Calculated properties

## Fe2P in P-62m
r²SCANh results
unit-cell edge length a: 6.064 Å
c-axis lattice parameter: 3.372 Å
experiment: a = 5.864, c = 3.46 Å (C22 type, X-ray diffraction)

## BiPS4 in Ibca
BEEF-vdW results
volume per atom: 26.1 Å³/atom
experiment: volume = 24.13 Å³/atom (diffraction)

## Pb4FeSb6S14 in P21/c
B3LYP results
remark: it relaxed far from the starting structure
second-order elastic constant C33: 24.2 GPa
second-order elastic constant C44: 13.5 GPa
second-order elastic constant C66: 6.9 GPa

## Pd3P2S8 in P-3m1
DFT (r2SCAN) results
formation energy from the elements: -0.40 eV per atom

## Ni3B in Pnma
rVV10 results
formation energy from the elements: -0.21 eV per atom
experiment: formation enthalpy = -88.9 kJ/mol, or -0.23 eV/atom (orthorhombic, 298 K)

## monazite-type EuPO4
DFT-LDA results
bulk modulus B: 126 GPa
experiment: bulk modulus = 127 GPa (polycrystal)

## triphylite (LiFePO4), on the r2SCAN+U structure
LC-ωPBE results
calculated smallest direct band-gap energy Eg,dir: 10.18 eV

## Bi6Cu3S10I in Pnma
vdW-DF3-opt2 results
formation energy from the elements: -0.37 eV per atom

## Ag2MoI4O14 in C2/c
SCAN results
volume per atom: 14.5 Å³/atom
experiment: volume = 14.80 Å³/atom (293 K, diffraction)

## Li2GeO3 in Cmc21
PBE0 results
calculated Eg: 6.45 eV
experiment: optical gap = 6.0 eV

## NdAlGe in I41md
vdW-DF2 results
unit-cell edge length a: 4.404 Å
c-axis lattice parameter: 14.901 Å
experiment: a = 4.224, c = 14.624 Å (tetragonal LaPtSi type, 4.8 K, single crystal neutron diffraction)

## zabuyelite (Li2CO3)
DFT (PBEsol) results
electronic contribution to the dielectric constant: 2.44

## alpha-SrTa2O6
vdW-DF2 results
calculated Eg: 3.27 eV
experiment: band gap = 4.4 eV (orthorhombic)

## SrHI3O9 in P21/c
DFT (r2SCAN) results
formation energy from the elements: -0.94 eV per atom

## Cr3B4 in Immm
r²SCAN+D4 results
formation energy from the elements: -0.42 eV per atom
experiment: formation enthalpy = -281.2 kJ/mol, or -0.4163 eV/atom (orthorhombic, 298 K)

## SmCrO3 in Pnma
DFT (r2SCAN) results
unit-cell edge length a: 5.527 Å
cell parameter along the b axis: 7.644 Å
c-axis lattice parameter: 5.350 Å
experiment: a = 5.482, b = 7.632, c = 5.363 Å (orthorhombic perovskite, Pnma setting, powder XRD, on the paper's own axes)